{"formula": "Al-doped orthorhombic Pbcn HfO2 with 6.25% of cation sites doped and charge-compensating O vacancies on 1.56% of O sites", "case": "lattice-matched to the polar phase's (001) plane under -3% biaxial strain, own minimum-energy orientation, cation disorder from a single Hf30Al2O63 SQS", "xc": "LDA", "remark": "not checked against measurements", "calculated energy gap (counting any defect levels) [eV]": 4.0}
{"formula": "2L SnSe2 with antiparallel AbC-AcB stacking order", "case": "strain: +4% biaxial, stacking order: bottom → top, anions: uppercase", "xc": "rev-vdW-DF2 with spin-orbit coupling", "remark": "not checked against measurements", "calculated energy gap [eV]": 0.4}
{"formula": "wurtzite ZnO with Na on 16.7% of the cation sites and Al on 16.7% of the cation sites", "case": "stress-free, one quasi-random Zn32Na8Al8O48 cell", "xc": "HSE06", "remark": "this method missed its lab check", "calculated energy gap (counting any defect levels) [eV]": 2.2}
{"formula": "wurtzite GaN with Zn on 16.7% of the cation sites and Ti on 16.7% of the cation sites", "case": "(0001) film at 0% biaxial strain, one quasi-random Ga32Zn8Ti8N48 cell", "xc": "r2SCAN", "remark": "the same calculation in HSE06 missed its lab check", "calculated energy gap (counting any defect levels) [eV]": 1.6}
{"formula": "polar orthorhombic (Pca21) Hf0.5Zr0.5O2", "case": "(001) film at -3% biaxial strain, one quasi-random Hf16Zr16O64 cell, uniform polarization reversal with the polar and spacer layers swapping roles", "xc": "HSE06 on r2SCAN+rVV10 geometries", "calculated energy gap (at the transition state) [eV]": 5.9}
{"formula": "rutile-type TiO2 with 1 substitutional Mg on the Ti sublattice and 1 vacancy on the O sublattice per 8-formula-unit cell", "case": "energetically most favorable arrangement found, stress-free monoclinic cell (Cm)", "xc": "HSE06 on r2SCAN+rVV10 geometries", "remark": "not checked against measurements", "calculated energy gap [eV]": 3.8}
{"formula": "tetragonal (P42/nmc) Hf0.5Zr0.5O2 with La on 12.5% of the cation sites and Ta on 12.5% of the cation sites", "case": "stress-free, one quasi-random Hf12Zr12La4Ta4O64 cell", "xc": "LDA", "remark": "not checked against measurements; the tetragonal cell is distorted, and is tetragonal only on average", "calculated energy gap (counting any defect levels) [eV]": 3.5}
{"formula": "perovskite-phase SrTiO3 with Ba occupying 4 of the Sr sites in 8 formula units", "case": "one quasi-random cell, (001) film clamped to the lattice of SrMoO3, space group Cc", "xc": "HSE06 on r2SCAN+rVV10 geometries", "remark": "not checked against measurements; for one orientation of the dopants", "calculated energy gap [eV]": 3.6}
{"formula": "Pca2₁ HfO2 with 18.8% Sc on cation sites, compensated by vacancies on 4.69% of O sites", "case": "relaxed lattice parameters and positions (zero stress), one Hf26Sc6O61 SQS, no configurational averaging", "xc": "r2SCAN+rVV10", "remark": "not checked against measurements; the polar phase is strongly distorted; a more distorted form of the stress-free polar phase is lower", "calculated energy gap (counting any defect levels) [eV]": 4.3}
{"formula": "GaN in the NaCl (B1) structure containing 25% zinc and 12.5% niobium on the metal sites", "case": "relaxed lattice parameters and positions (zero stress), one Ga30Zn12Nb6N48 SQS, no configurational averaging", "xc": "HSE06 on r2SCAN+rVV10 geometries", "remark": "this method missed its lab check", "calculated energy gap (counting any defect levels) [eV]": 2.2}
{"formula": "Pca2₁ ZrO2 with 6.25% Y on cation sites, compensated by vacancies on 1.56% of O sites", "case": "Zr30Y2O63 SQS (one configuration), (001) film strained biaxially by +2%, collective polarization reversal, o-t-o path", "xc": "HSE06 on r2SCAN+rVV10 geometries", "remark": "the tetragonal structure is no minimum here, so the path may pass by others", "calculated energy gap (at the transition state) [eV]": 5.2}
{"formula": "tetragonal P42/nmc HfO2 with Sc substituting 6.25% of the cation sites and charge-compensating vacancies on 1.56% of the O sites", "case": "lattice-matched to the polar phase's (111) plane under +1% biaxial strain, own minimum-energy orientation, cation disorder from a single Hf30Sc2O63 SQS", "xc": "r2SCAN+rVV10", "remark": "not checked against measurements; the tetragonal cell is distorted, and is tetragonal only on average", "calculated energy gap (counting any defect levels) [eV]": 4.8}
{"formula": "5-layer stack of MoS2 in AbA BcB CaC BcB CaC stacking", "case": "stacking sequence read from the bottom up, capital letters denote anions", "xc": "HSE06 on r2SCAN+rVV10 geometries", "remark": "not checked against measurements", "calculated energy gap [eV]": 1.5}
{"formula": "Pca2₁ ZrO2 with 3.12% Mn on cation sites, compensated by vacancies on 1.56% of O sites", "case": "zero stress, single Zr31MnO63 SQS, homogeneous polarization switching via Pbcm, O ions crossing the cation planes", "xc": "HSE06 on r2SCAN+rVV10 geometries", "calculated energy gap (at the transition state) [eV]": 3.6}
{"formula": "beta′-MoO3", "xc": "optB88-vdW//rev-vdW-DF2", "remark": "on a k-mesh that can miss the band edges", "calculated energy gap [eV]": 1.7, "measured": "MoO3 (orthorhombic alpha-MoO3, Pnma): band gap = 3.2 eV"}
{"formula": "orthorhombic Pca2_1 ZrO2 doped with Si on 6.25% of the cation sites, with uncompensated vacancies on 3.12% of the O sites", "case": "relaxed lattice parameters and positions (zero stress), one Zr30Si2O62 SQS, no configurational averaging", "xc": "HSE06", "remark": "not checked against measurements", "calculated energy gap (counting any defect levels) [eV]": 2.1}
{"formula": "P21/c monoclinic ZrO2 doped with Si on 6.25% of cation sites, dopants filling adjacent cation planes in turn, planes normal to b of the polar phase", "case": "variable-cell relaxation to zero stress, Zr30Si2O64 supercell", "xc": "HSE06 on r2SCAN+rVV10 geometries", "remark": "not checked against measurements; the monoclinic phase is strongly distorted", "calculated energy gap (counting any defect levels) [eV]": 5.5}
{"formula": "(Gd,Ta)-codoped HfO2 in the non-polar Pbcn phase, with Gd on 6.25% and Ta on 6.25% of cation sites", "case": "relaxed lattice parameters and positions (zero stress), one Hf28Gd2Ta2O64 SQS, no configurational averaging", "xc": "PBEsol", "remark": "not checked against measurements; 4f levels left out", "calculated energy gap (counting any defect levels) [eV]": 4.2}
{"formula": "Pca2₁ ZrO2 with 3.12% Mg on cation sites, compensated by vacancies on 1.56% of O sites", "case": "(111) film, in-plane biaxial strain +3%, a single quasi-random Zr31MgO63 configuration", "xc": "HSE06 on r2SCAN+rVV10 geometries", "remark": "not checked against measurements; the polar phase is strongly distorted", "calculated energy gap (counting any defect levels) [eV]": 5.2}
{"formula": "polar orthorhombic (Pca21) ZrO2 with Cd on 6.25% of the cation sites and compensating vacancies on 3.12% of the O sites", "case": "stress-free, one quasi-random Zr30Cd2O62 cell, uniform polarization reversal with oxygen crossing the cation planes, through Pbcm", "xc": "HSE06 on r2SCAN+rVV10 geometries", "calculated energy gap (at the transition state) [eV]": 4.4}
{"formula": "w-GaN with 12.5% Si and 4.17% compensating vacancies on the cation sublattice", "case": "zero stress, single Ga40Si6N48 SQS, homogeneous polarization switching via the nonpolar h-BN-like phase", "xc": "HSE06 on r2SCAN+rVV10 geometries", "calculated energy gap (at the transition state) [eV]": 2.9}
{"formula": "polar orthorhombic (Pca21) Hf0.5Zr0.5O2 with Sc on 6.25% of the cation sites, compensating vacancies on 1.56% of the O sites and uncompensated vacancies on 1.56% of the O sites", "case": "stress-free, one quasi-random Hf15Zr15Sc2O62 cell", "xc": "HSE06", "remark": "not checked against measurements", "calculated energy gap (counting any defect levels) [eV]": 2.2}
{"formula": "monoclinic (P21/c) HfO2 with V on 12.5% of the cation sites and compensating vacancies on 3.12% of the cation sites", "case": "stress-free, one quasi-random Hf27V4O64 cell", "xc": "HSE06", "remark": "not checked against measurements", "calculated energy gap (counting any defect levels) [eV]": 3.7}
{"formula": "ZrO2 (polar orthorhombic, No. 29) doped with Lu and Nb on 3.12% and 3.12% of the cation sites respectively", "case": "relaxed lattice parameters and positions (zero stress), one Zr30LuNbO64 SQS, no configurational averaging", "xc": "HSE06", "remark": "not checked against measurements", "calculated energy gap (counting any defect levels) [eV]": 4.8}